Simulation summary

According to optB86b-vdW, filled skutterudite CeRu4P12 has a volume of 15.4 Å³/atom.

According to PBE, α-NaVO3 has a volume of 14.9 Å³/atom. When NaVO3 (Cc) is measured, the volume is 13.74 Å³/atom (diffraction).